With r2SCAN+D3(BJ), we obtain for a freestanding sheet of scandium(I) chloride in R-3m, no. 166 (number of layers: 2) a work function of 4.4 eV. With EAM (force field), we obtain for the (100) surface of Ta4W4Mo3 in C2/m (14.3 Å film) a surface energy of 2.7 J/m2. Calculations on the (010) surface of MgPb3S3Se in Cm (6.1 Å film) with HSE yield an ionization energy of 5.0 eV. Calculations on the (110) face of In3As2Sb in Cmc21, no. 36 (slab thickness = 8.6 Å) with GGA-PBEsol yield a theoretical smallest direct gap of 1.035 eV. Calculations on Hf2N in P-3m1 with OFR2 yield a density of states within about 0.2 eV of the Fermi level of 0.748 states/eV per atom and a mean Fermi velocity of 3.195 10⁵ m/s. Calculations on ordered Hf2Ge0.5Si0.5 in P4/mcc, no. 124 with HSE yield a theoretical band gap of 0.0 eV. Calculations on a slab model of the (110) surface of Au2AgZn (with a thickness of about 10 Å) with BEEF-vdW (remark: doubtful) yield a density of states within about 0.2 eV of the Fermi level of 0.221 states/eV per atom. With r²SCAN, we obtain for a Zn atom occupying a Ti lattice site (Zn_Ti) in hexagonal titanium diboride (site fraction 1/8) a density of states within about 0.4 eV of the Fermi level of 0.162 states/eV per atom. Calculations on a Se atom occupying a S lattice site (Se_S) in cubic titanium disulphide (Se doping level: 12.5%) with HISS+SOC yield a theoretical widest gap near the Fermi level of 0.513 eV and a theoretical gap between filled and empty levels of 0.513 eV. Measurements on TiS2 (P-3m1) find a band gap of 0.3 eV (give or take 0.1, an indirect gap, at an unstated temperature, by angle-resolved photoemission, on a nearly stoichiometric sample). With DFT-LDA, we obtain for Rh4Ni in Immm a theoretical band gap of 0.0 eV. With r²SCAN, we obtain for the (010) face of dinickel silicide in Pmmn, no. 59 (slab thickness = 7.5 Å) a density of states within about 0.2 eV of the Fermi level of 0.609 states/eV per atom. Calculations on neutral Sn on the Pt site (Sn_Pt) (site 2 of 3) in SnPt3S4Se4 in P3m1, no. 156 (cell size N_atoms = 36) with rVV10 yield a density of states within about 0.4 eV of the Fermi level of 0.169 states/eV per atom. With r2SCAN+D4, we obtain for a neutral Ag vacancy in Ag3O in P-31m (24-atom cell) a density of states within about 0.4 eV of the Fermi level of 0.359 states/eV per atom. Calculations on TaMo5 in P-3m1, no. 164 with MS0 yield a density of states within about 0.2 eV of the Fermi level of 0.514 states/eV per atom. With r²SCAN, we obtain for BaTlAs in P3m1, no. 156 a mean electron mass of 0.32 m_e. With RS-DDH, we obtain for a neutral vacancy on the O sublattice (V_O) in MoOBr4 in I4, no. 79 (cell size N_atoms = 30) a theoretical widest gap near the Fermi level of 0.640 eV, a theoretical gap between filled and empty levels of 0.000 eV, a net spin moment of the cell of 2 μB and a largest spin moment on one atom of 0.732 μB.